Simulation summary

| crystal | symmetry | case | theory | calculated bandgap energy [eV] | experiment |
|---|---|---|---|---|---|
| ZnCdSe2 | P-4m2 | - | r2SCAN | 1.30 | ZnCdSe2 (alloy, F-43m): band gap = 2.1 eV (experimental value quoted from Adachi's 2009 compilation) |
| PtLi2F6 | P4_2/mnm | - | HSE06@PBE | 4.72 | - |
| wurtzite ZnS | - | - | PBE0 | 3.99 | band gap = 3.91 eV (2H, 2 K, gap at Gamma) |
| Cs2PbS3 | Cmcm | - | PBE | 0.54 | - |
| W2SSe3 | C2/m | under biaxial strain of +3% in the (100) plane | r2SCAN+D3(BJ) | 0.70 | - |
| ZnMgTe2 | P-4m2 | ε_biax = +2.4% in the (110) plane, all other strains zero | HSE06@PBE | 2.01 | - |
| cubic GaAs | - | - | GW (G0W0 from LDA) | 0.94 | band gap = 1.4 eV (zincblende) |
| hawleyite (CdS) | - | - | GW (G0W0 from PBE) | 2.18 | band gap = 2.4 eV (zincblende, 300 K, direct) |
| ZrSiC2 | R3m | at the lattice parameters of TiSiC2 | WC | 0.90 | - |
| Sn3ZnO4 | - | sheet, +3% biaxial strain in its plane | r2SCAN+rVV10 | 2.80 | - |
| FeTi6TeS | P-6 | at the lattice parameters of Zr6FeTeS | LAK | 0.00 | - |
| CaF2 | Fm-3m | -3% biaxial strain in the (001) plane | PBE+D3(BJ) | 7.38 | unstrained CaF2 (Fm-3m): band gap = 12.1 eV |
| RuIrGeSi | P4mm | +0.5% biaxial strain in the (001) plane | r2SCAN | 0.00 | - |
| In3BiO6 | R3 | - | HSE06@PBE | 2.69 | - |
| Ta4CN3 | P-3m1 | - | LAK | 0.00 | - |
| wolframite-type MgWO4 | P2/c | - | PBE0@PBE | 5.85 | band gap = 4.06 eV (wolframite, direct, optical absorption) |